DFT results

| Crystal | Space group | System | Functional | Remark | Result | expt. |
|---|---|---|---|---|---|---|
| GaAlO3 | No. 155 | neutral vacancy on the Al sublattice (V_{Al}), 40-atom cell | PBE+D3(BJ) | - | calculated largest E_g near the Fermi energy 3.746 eV; calculated electronic gap between occupied and empty levels 0.000 eV | GaAlO3 (alloy, R-3c): band gap = 6.45 eV (film, XPS energy-loss onset) |
| GeSiO4 | No. 82 | In-on-Si substitution (In_{Si}), under +2.25% of biaxial strain in the (001) plane, 1 in 4 | HSE06 | - | calculated largest E_g near the Fermi energy 4.706 eV; calculated electronic gap between occupied and empty levels 0.563 eV; total spin magnetic moment of the cell 1 μ_B; max. atomic spin moment m_s 0.194 μ_B | - |
| Mg2HgZn2Te5 | No. 8 | - | HSE06@PBE | - | calculated largest E_g near the Fermi energy 1.207 eV; calculated electronic gap between occupied and empty levels 1.207 eV | - |
| Bi2Te3 | - | neutral vacancy on the Te sublattice (V_{Te}) (3-fold site) in a sheet, 35-atom cell | HSE06 | - | calculated largest E_g near the Fermi energy 0.837 eV; calculated electronic gap between occupied and empty levels 0.837 eV | - |
| ScInAlN3 | P3m1 | neutral Sc vacancy, 24-atom cell | B3LYP | - | calculated largest E_g near the Fermi energy 2.355 eV; calculated electronic gap between occupied and empty levels 0.000 eV | - |
| SnSi4C5 | No. 119 | - | HSE06@PBE | - | calculated largest E_g near the Fermi energy 1.978 eV; calculated electronic gap between occupied and empty levels 1.978 eV | - |
| BaSrTi2O6 | No. 160 | Fe-on-Ti substitution (Fe_{Ti}) (site 2 of 2), 1 in 8 | HSE06 | doubtful | calculated largest E_g near the Fermi energy 1.496 eV | Ba0.5Sr0.5TiO3 (alloy, Pm-3m): optical gap = 3.05 eV (film, spin-coated at 5500 rpm on Si(100), annealed 850 C, reflectance Tauc plot) |
| CuPt-type InGaAs2 | - | neutral As-on-Ga antisite (As_{Ga}), 28-atom cell | PBEsol | - | calculated largest E_g near the Fermi energy 0.403 eV; calculated electronic gap between occupied and empty levels 0.403 eV | Ga0.5In0.5As (alloy, F-43m): band gap = 0.72 eV (polycrystal, 300 K, direct, n = 5e16 to 2.5e18 cm-3, photoconductivity) |
| willemite-II Si3N4 | I-43d | - | HSE06@PBE | - | calculated largest E_g near the Fermi energy 5.555 eV; calculated electronic gap between occupied and empty levels 5.555 eV | Si3N4 (amorphous): band gap = 5.0 eV (298 K) |
| chalcopyrite-type ZnGeP2 | - | neutral vacancy on the Zn sublattice (V_{Zn}), 32-atom cell | PBEsol+U | - | calculated largest E_g near the Fermi energy 1.090 eV; calculated electronic gap between occupied and empty levels 0.000 eV | undoped ZnGeP2 (chalcopyrite, I-42d): band gap = 2.2 eV (298 K) |
| 6H-SiC | No. 186 | neutral vacancy on the C sublattice (V_{C}) (site 2 of 3), 48-atom cell | PBE0 | - | calculated largest E_g near the Fermi energy 1.072 eV; calculated electronic gap between occupied and empty levels 0.814 eV | undoped SiC (6H, P63mc): band gap = 3.0 eV (UV-Vis-NIR transmission) |
| wolframite-type ZnWO4 | - | neutral W self-interstitial (W_{i}), 24-atom cell | PBE | - | calculated largest E_g near the Fermi energy 1.088 eV; calculated electronic gap between occupied and empty levels 0.034 eV | - |
| Al2O3 | No. 148 | Cd-on-Al substitution (Cd_{Al}) (site 2 of 3), 1 in 16 | PBE | - | calculated largest E_g near the Fermi energy 4.705 eV; calculated electronic gap between occupied and empty levels 0.000 eV | undoped Al2O3 (phase not stated): band gap = 9.0 eV (approximate) |
| Al2CO | No. 187 | neutral vacancy on the C sublattice (V_{C}), 32-atom cell | r2SCAN | doubtful: the moment doesn't fit the electron count, so bands are partly filled on this k-mesh | calculated largest E_g near the Fermi energy 1.492 eV; calculated electronic gap between occupied and empty levels 0.000 eV | - |
| Ta3NbO10 | No. 38 | neutral Nb self-interstitial (Nb_{i}), 28-atom cell | WC | - | calculated largest E_g near the Fermi energy 2.127 eV; calculated electronic gap between occupied and empty levels 0.045 eV | - |
| Y2ScGaN4 | No. 160 | neutral interstitial O atom (O_{i}), 32-atom cell | PBEsol | - | calculated largest E_g near the Fermi energy 0.558 eV; calculated electronic gap between occupied and empty levels 0.558 eV | - |
| Cd2Zn2S3Se | No. 156 | neutral S-on-Se antisite (S_{Se}), 32-atom cell | HSE06@PBE | - | calculated largest E_g near the Fermi energy 1.890 eV; calculated electronic gap between occupied and empty levels 1.890 eV | - |
| Sc2InAl2N5 | No. 8 | neutral In-on-Al antisite (In_{Al}) (6-fold site), 30-atom cell | PBE0 | - | calculated largest E_g near the Fermi energy 3.773 eV; calculated electronic gap between occupied and empty levels 3.773 eV | - |
| paraelectric SbSI | - | Sn-on-Sb substitution (Sn_{Sb}), 1 in 8 | rVV10 | - | calculated largest E_g near the Fermi energy 1.185 eV; calculated electronic gap between occupied and empty levels 0.000 eV | undoped SbSI (Pnma): band gap = 1.88 eV |
| Hg4Se3Te | No. 156 | - | PBEsol0 | - | calculated largest E_g near the Fermi energy 0.672 eV; calculated electronic gap between occupied and empty levels 0.672 eV | - |
| Mg6S5Se | P3m1 | - | r2SCAN | - | calculated largest E_g near the Fermi energy 3.443 eV; calculated electronic gap between occupied and empty levels 3.443 eV | - |
| corundum-type In2O3 | - | Sn-on-In substitution (Sn_{In}), 1 in 12 | PBEsol | - | calculated largest E_g near the Fermi energy 0.798 eV; calculated electronic gap between occupied and empty levels 0.000 eV | undoped In2O3 (corundum type, R-3c): band gap = 3.0 eV (approximate) |
| SnSi3 | No. 160 | - | PBE0 | - | calculated largest E_g near the Fermi energy 1.198 eV; calculated electronic gap between occupied and empty levels 1.198 eV | - |
| Sc2GaAlO6 | No. 146 | - | HSE06 | - | calculated largest E_g near the Fermi energy 6.643 eV; calculated electronic gap between occupied and empty levels 6.643 eV | - |